Calculated properties

triclinic In2SiS3 in P-1, no. 2, 2D form, 2 layers by r2SCAN+rVV10 -> calculated smallest valence-to-conduction band gap at the same k-point 2.204 eV
monoclinic LuYO4 in Cm, no. 8 by TM -> calculated smallest valence-to-conduction band gap at the same k-point 4.093 eV
orthorhombic AgInTiS3 in Cmcm, no. 63 by HSE06 -> calculated smallest valence-to-conduction band gap at the same k-point 0.402 eV, hole eff. mass (directional harmonic avg.) 0.183 m_0
monoclinic ordered WSSe0.5Te0.5 in Cm, no. 8, 2D form, 2 layers by LDA -> calculated smallest valence-to-conduction band gap at the same k-point 0.946 eV
BaAg2SiSe2Te2 in Fmm2, (110) surface, 10.9 Å film by HSE06 -> calculated smallest valence-to-conduction band gap at the same k-point 2.040 eV
tetragonal VPO5 in P4/nmm, no. 129, 2D form, 2 layers by HSE06+D3 -> calculated smallest valence-to-conduction band gap at the same k-point 3.501 eV, hole eff. mass (directional harmonic avg.) 1.569 m_0
rhombohedral CuBiS2 in R-3m, no. 166, (11-20) facet, 6.3 Å film by PBEsol -> calculated smallest valence-to-conduction band gap at the same k-point 0.430 eV [experimental value: bulk CuBiS2 (Pnma): band gap 1.65 eV]
tetragonal Rb2UO4 in I4/mmm, no. 139, (100) facet, 6.5 Å film by HSE06 -> calculated smallest valence-to-conduction band gap at the same k-point 2.198 eV
monoclinic GeSSe in P21/c, no. 14, 2D form, 2 layers by SCAN+rVV10 -> calculated smallest valence-to-conduction band gap at the same k-point 2.452 eV
monoclinic Bi2O2Se in C2/c, no. 15, (100) facet, 4.1 Å film by vdW-DF2 -> calculated smallest valence-to-conduction band gap at the same k-point 1.870 eV
Rb2NaRhBr6, (10-10) thin film, about 13 Å thick (on the ordered crystal's own axes), with Cs for the outermost Rb by PBEsol -> calculated smallest valence-to-conduction band gap at the same k-point 1.590 eV
vacancy-ordered double perovskite K2TiCl6, (111) facet, 5.6 Å film by TM -> calculated smallest valence-to-conduction band gap at the same k-point 2.479 eV
trigonal Li2ZrF6, (10-10) facet, 12.9 Å film by HSE06 -> calculated smallest valence-to-conduction band gap at the same k-point 9.064 eV
tetragonal Tl2PtCl4Br2 in I4/mmm, no. 139 by HISS -> calculated smallest valence-to-conduction band gap at the same k-point 3.165 eV, hole eff. mass (directional harmonic avg.) 1.040 m_0
orthorhombic ordered Cd0.5Zn0.5S in Pmc21, no. 26, (010) facet, 6.9 Å film by PBEsol -> calculated smallest valence-to-conduction band gap at the same k-point 1.968 eV
Rb2AuCuTe2 in C2/m by HSE06 -> calculated smallest valence-to-conduction band gap at the same k-point 2.356 eV
tetragonal AcOBr in P4/nmm, no. 129, (100) facet, 6.4 Å film by PBEsol -> calculated smallest valence-to-conduction band gap at the same k-point 3.442 eV
orthorhombic ordered Sc0.4In0.2Al0.4N in Imm2, no. 44, (010) facet, 8.8 Å film by HSE12 -> calculated smallest valence-to-conduction band gap at the same k-point 3.136 eV
CdGaSbTe in R3m, (11-20) surface, 6.6 Å film by HSE06 -> calculated smallest valence-to-conduction band gap at the same k-point 1.389 eV
AlZrTaO6 in P42nm, (100) surface, 4.7 Å film by LDA -> calculated smallest valence-to-conduction band gap at the same k-point 3.682 eV
monoclinic BaAgBiSe3 in P21/m, no. 11, (010) facet, 8.5 Å film by HSE06 -> calculated smallest valence-to-conduction band gap at the same k-point 2.117 eV
monoclinic Ga6Te3SeS2 in Cm, no. 8, 2D form, 1 layer by LDA -> calculated smallest valence-to-conduction band gap at the same k-point 1.593 eV
monoclinic Ba4PbAt4 in C2/m, no. 12 by HSE06 -> calculated smallest valence-to-conduction band gap at the same k-point 0.767 eV
BaCaAs2 in P-6m2 by HSE06 -> calculated smallest valence-to-conduction band gap at the same k-point 1.123 eV, hole eff. mass (directional harmonic avg.) 0.633 m_0
cubic BeO in F-43m, no. 216, (110) facet, 10.8 Å film by LAK -> calculated smallest valence-to-conduction band gap at the same k-point 6.507 eV [experimental value: bulk BeO (P63mc): band gap 10.6 eV]
Pd3V2S8 in P-3m1, sheet, 3 layers by HSE06+D3 -> calculated smallest valence-to-conduction band gap at the same k-point 2.396 eV
orthorhombic CdHg2S3 in Cmc21, no. 36, (100) facet, 6.2 Å film by HISS+SOC -> calculated smallest valence-to-conduction band gap at the same k-point 3.251 eV
monoclinic BaAgSbSe3 in P21/m, no. 11, (010) facet, 10.6 Å film by HISS+SOC -> calculated smallest valence-to-conduction band gap at the same k-point 1.671 eV
orthorhombic LiO in Pnma, no. 62, (110) facet, 7.9 Å film by r2SCAN -> calculated smallest valence-to-conduction band gap at the same k-point 2.692 eV [experimental value: bulk LiO (P63/mmc): optical gap 3.0 eV (powder, 295 K, UV/Vis diffuse reflectance)]
rhombohedral CsBrF6 in R-3m, no. 166, (11-20) facet, 14.4 Å film by PBEsol+D3 -> calculated smallest valence-to-conduction band gap at the same k-point 3.483 eV
Lu2CCl2 in R-3m, sheet, 2 layers by HSE06+D3 -> calculated smallest valence-to-conduction band gap at the same k-point 1.922 eV, hole eff. mass (directional harmonic avg.) 0.727 m_0
K2MgH4 in I4/mmm by PBEsol+D3 -> calculated smallest valence-to-conduction band gap at the same k-point 3.670 eV